Q: What does r2SCAN+rVV10, at 300 K with vibrations give for TeO2F2 in P2_1/c?
A: The equilibrium volume at room temperature (r2SCAN + phonons) is 12.58 Å³/atom.

Q: What does r2SCAN, at 300 K with vibrations give for chalcopyrite copper aluminum disulfide?
A: The equilibrium volume at room temperature (r2SCAN + phonons) is 18.55 Å³/atom.
Measurements on it find a volume of 18.57 Å³/atom (diffraction).

Task: estimate the r2SCAN, at 300 K with vibrations result for ScVCoB6 in Pmma.
Answer: equilibrium volume at room temperature (r2SCAN + phonons) 8.37 Å³/atom

Q: What does r2SCAN+rVV10, at 300 K with vibrations give for CdIn2GeAs4 in I-42m?
A: The equilibrium volume at room temperature (r2SCAN + phonons) is 26.67 Å³/atom.

Task: estimate the r2SCAN, at 300 K with vibrations result for Al4TaNb3O16 in P2.
Answer: equilibrium volume at room temperature (r2SCAN + phonons) 10.13 Å³/atom